Calculated properties

[DFT (PBE)] PtRu9 (P-6m2), at a pressure of 3 GPa: average DOS within approximately ±0.2 eV of the Fermi level = 0.863 states/eV per atom
[DFT-LDA] calcite-type FeBO3 (R-3c), spins alternating (0001) planes: maximum atom-resolved spin moment = 3.703 μ_B; vs experiment: FeBO3 (R-3c): ordered moment = 4.7 μB (for Fe, at 77 K)
[PET-OMat-S (machine-learned potential)] Si6VW2 (C2/m): E_f = -0.37 eV atom⁻¹
[DFT (PBE)] MgMn6Sn6 (P6/mmm), no spin (remark: doubtful): average DOS within approximately ±0.4 eV of the Fermi level = 1.560 states/eV per atom
[MACE-MPA-0 (machine-learned potential)] SmY (P6_3/mmc) (remark: not the ground state): wavenumber of the lowest-lying optical phonon at the Brillouin zone centre (negative if imaginary) = 48.62 cm-1
[DFT (PBE)] TaSiAs (P4/nmm): E_f = -0.51 eV atom⁻¹
[HSE06 hybrid DFT] HfSSe (P3m1), ε_biax = -1.2% in the (0001) plane: theoretical smallest valence-to-conduction band gap at the same k-point = 2.251 eV
[DFT (PBEsol)] GeSi (Pm), under uniaxial strain of -2% in the [001] direction: wavenumber of the lowest-lying optical phonon at the Brillouin zone centre (negative if imaginary) = 60.35 cm-1
[SevenNet-0 (machine-learned potential)] NaPb3 (P4/mmm), -2.25% equibiaxial strain in (110), other strain components zero (remark: doubtful): strain energy Es = 6.976 meV per atom, half-trace of the in-plane stress tensor (compression negative) = -1.744 GPa
[DFT (PBE)] CdF6Sn (R-3), ε_biax = +3% in the (0001) plane (remark: doubtful): lattice parameter a = 5.812 Å; vs experiment: unstrained CdF6Sn (R-3): a = 5.37, c = 14.47 Å (diffraction)
[DFT (PBE)] GeSiV6 (Pm-3): lattice parameter a = 4.730 Å, crystallographic density Dx = 6.376 g/cm³, ⟨dNN⟩ = 2.386 Å, shortest bond length from Si to its first coordination sphere = 2.630 Å, first-shell Si bond distance (max.) = 2.630 Å
[DFT (PBE)] β-HgS (F-43m): cell volume per atom = 27.0 Å3/atom; vs experiment: volume = 25.05 Å³/atom (diffraction)
[r2SCAN meta-GGA] Ru (Fm-3m): elastic modulus C44 = 257.5 GPa, Poisson's ratio (Hill) = 0.257, polycrystalline longitudinal elastic wave velocity vl = 6.925 km s⁻¹, speed of sound (shear waves, polycrystal) = 3.960 km s⁻¹, θD from the mean sound velocity = 548.6 K; vs experiment: Ru (P63/mmc): longitudinal speed of sound = 6.75 km/s (single crystal); Ru (hcp, P63/mmc): Poisson's ratio = 0.25, transverse speed of sound = 3740 m/s; Ru (hexagonal, P63/mmc): Debye temperature = 600 K (approximate)
[DFT (PBE)] O3PbZr (P4mm), ε_biax = +0.75% in the (100) plane: strain energy Es = 0.873 meV per atom, half-trace of the in-plane stress tensor (compression negative) = 1.472 GPa
[r2SCAN meta-GGA] Ag5HfSn2 (Pmm2), ε_biax = -1% in the (100) plane: cell volume per atom = 19.2 Å3/atom
[MACE-MPA-0 (machine-learned potential)] Ta2Nb3C5 (Immm) (remark: without LO-TO splitting): top zone-centre optical mode = 620 cm-1
[PBE+D3(BJ)] ZrPtS2Se2 (C2/m), +0.5% biaxial strain in the (100) plane: first-shell Se bond distance (max.) = 2.690 Å, strain along the (100) plane normal = -0.534 %
[r2SCAN meta-GGA] AlLa3O6 (P3m1): theoretical Eg = 2.94 eV
[MACE-MPA-0 (machine-learned potential)] TiTaRu2 (P4/mmm), at 4 GPa: cell volume per atom = 14.9 Å3/atom
[DFT (PBEsol)] Cu3Ni (R-3m): average DOS within approximately ±0.2 eV of the Fermi level = 0.515 states/eV per atom, directionally averaged bare plasma frequency = 6.414 eV, free-carrier plasma energy in the ab plane = 6.633 eV, unscreened plasma frequency along c = 5.950 eV, (ρλ)_avg over directions = 7.266 10⁻¹⁶ Ω m², basal-plane resistivity scaling figure of merit (ρ0λ) = 6.340 10⁻¹⁶ Ω m²
[HSE06 hybrid DFT] Ge3S2Se4, sheet: theoretical Eg = 0.51 eV
[DFT (PBE)] Co6Pd (P-3m1): average DOS within approximately ±0.4 eV of the Fermi level = 0.926 states/eV per atom, spin polarisation in the vicinity of the Fermi level = -53.40 %, maximum atom-resolved spin moment = 1.773 μ_B
[DFT (PBE)] GaInO6Sc2 (P-3m1), under uniaxial strain of +3% in the [11-20] direction, other dimensions fixed: ⟨dNN⟩ = 2.088 Å, shortest bond length from In to its first coordination sphere = 2.230 Å, first-shell In bond distance (max.) = 2.276 Å
[rSCAN] Li8ZrO6 (R-3): theoretical Eg = 5.45 eV
[PW91] beta′-AgZn: average DOS within approximately ±0.2 eV of the Fermi level = 0.249 states/eV per atom, average vF = 14.04 10⁵ m/s
[DFT (PBEsol)] Y2Ti2O3S3 (P-4m2), at 2.5 GPa: lattice parameter a = 3.647 Å, unit cell dimension c = 12.15 Å, crystallographic density Dx = 4.293 g/cm³, ⟨dNN⟩ = 2.193 Å, shortest bond length from Ti to its first coordination sphere = 1.887 Å, first-shell Ti bond distance (max.) = 2.334 Å
[r2SCAN meta-GGA] Sn2SiGeO8 (Cmmm), at 4 GPa: hole conductivity effective mass (directional harmonic mean) = 1.381 mₑ
[vdW-DF-C09] Mn6IrPt (P-6m2), +1.5% biaxial strain in the (0001) plane, other dimensions held (remark: doubtful: it includes the strain energy of another functional's geometry): strain energy Es = 30.16 meV per atom
[r2SCAN meta-GGA] Ge3Si5 (Amm2): wavenumber of the lowest-lying optical phonon at the Brillouin zone centre (negative if imaginary) = 84.33 cm-1
[DFT (PBE)] C2NbTa (P-6), at a pressure of 2.5 GPa: average DOS within approximately ±0.4 eV of the Fermi level = 0.532 states/eV per atom
[WC] Br3ClCuMg, sheet (remark: doubtful): workfunction = 6.47 eV
[PET-MAD-S 1.6 (machine-learned potential)] Sb4SeTe5, sheet, +2% biaxial strain in its plane (remark: without LO-TO splitting): top zone-centre optical mode = 178 cm-1